DFT results

r2SCAN run on cobalt osmium germanide Co2OsGe4 (I4_1/a) finished: modulus of rigidity = 94 GPa, elastic modulus (E) = 240 GPa
r2SCAN run on Sr3MoO6 (P1) finished: modulus of rigidity = 44 GPa, elastic modulus (E) = 115 GPa
r2SCAN run on V6ReFe3 intermetallic (R-3m), (01-12) surface finished: work function = 3.77 eV
anisotropic Eliashberg theory in r²SCAN run on zirconium nitride Zr11N12 (P-3m1), spin-orbit: if heavy finished: superconducting transition temperature from anisotropic Eliashberg theory in r2SCAN, including any correction for spin-orbit coupling = 9.2 K
r²SCAN with independent particles and HSE06's gap, where absorption reaches 1 per μm run on LuSb3O6 (R-3), gap: HSE06, wavelength: 589, thickness: 500 (remark: by direct transitions alone, 0.16 eV above the indirect gap) finished: photon energy at α = 1 × 10⁴ cm⁻¹ = 3.80 eV
r2SCAN run on iridium indium arsenide IrInAs (F-43m), (311) surface finished: specific surface energy = 0.62 J/m²
r2SCAN run on tetragonal silver indium diselenide finished: r2SCAN high-frequency relative permittivity = 8.46; vs lab value: electronic permittivity 7.2 (298 K)
r²SCAN+rVV10 run on RbAg2 intermetallic (P6/mmm) finished: total magnetic moment per atom = 0.00 μB/atom
DD-r²SCANH with spin-orbit coupling run on thorium titanium oxide ThTiO4 (I4_1/a) finished: offset of the lowest direct gap above the band gap computed with DD-r²SCANH = 0.11 eV
r²SCAN+D4 run on platinum aluminum vanadium telluride PtAl2V2Te7 (R3m) finished: theoretical Eg^dir = 0.36 eV
r²SCAN+rVV10 run on chalcopyrite CuBSe2 finished: volume = 16.7 Å3/atom
r²SCAN+rVV10 run on potassium niobium selenide KNbSe2 (Cm) finished: modulus of rigidity = 33 GPa, elastic modulus (E) = 84 GPa
TASK run on CuGaS2 (copper gallium disulfide) (Pca2_1) finished: theoretical TASK band gap indirectness (E_dir − Eg) = 0.00 eV
r2SCAN run on NdBO3 (Pnma) finished: bulk modulus B = 124 GPa
r²SCAN+rVV10 run on BaCeAsP (F-43m) finished: bulk modulus B = 61 GPa
r²SCAN+rVV10 run on SiS2F12 (R-3) finished: formation energy per atom = -2.33 eV/atom
r2SCAN run on Zr4Si7 (P-4m2) finished: total magnetic moment per atom = 0.00 μB/atom
r²SCAN+rVV10 run on cadmium telluride CdTe2 (P-42_1m) finished: formation energy per atom = -0.28 eV/atom
r2SCAN run on potassium tin antimonide KSnSb (P6_3mc), temperature: 300 finished: LTC in the direction of easiest heat flow at room temperature from the phonon Boltzmann equation at the r2SCAN level = 2.65 W/(m·K), isotope-pure κph at room temperature, averaged over directions (BTE, r2SCAN) = 2.25 W/(m·K), four-phonon scattering rate of heat-carrying phonons normalized to their total rate at room temperature (Boltzmann equation, r2SCAN functional) = 17.9 %, phonon mean free path at 50% cumulative lattice thermal conductivity at room temperature (BTE, r2SCAN) = 34.4 nm, κL along a at room temperature (BTE, r2SCAN) = 2.65 W/(m·K), r2SCAN lattice thermal conductivity κL in the b direction at room temperature from the phonon Boltzmann equation = 2.65 W/(m·K)
PBEsol run on iron aluminum silicide Fe3Al4Si (P4/mmm) finished: total magnetic moment per atom = 0.00 μB/atom
r²SCAN+rVV10 run on CdTe (cadmium(II) telluride) (P4_2/mnm) finished: formation energy per atom = -0.46 eV/atom; vs lab value: CdTe (zincblende, F-43m): formation enthalpy -22.1 kcal/mol
Boltzmann equation in the hybrid HSE06 run on CaB2O4 (Pbcn), temperature: 300 finished: average lattice thermal conductivity at room temperature from the Boltzmann transport equation (HSE06) = 4.03 W/(m·K), smallest eigenvalue of the HSE06 κl tensor at room temperature = 1.98 W/(m·K), lattice thermal conductivity anisotropy κ_max/κ_min at room temperature (HSE06) = 4, mean relative phonon linewidth at room temperature (HSE06) = 3.8 %, relative coherence contribution to the lattice thermal conductivity at room temperature (BTE, HSE06) = 11.90 %
r2SCAN run on NiO2 (P2/m) finished: volume = 9.0 Å3/atom
r²SCANh run on chalcopyrite ZnGeAs2 (I-42d) finished: volume = 22.4 Å3/atom; vs lab value: volume 22.40 Å³/atom (diffraction)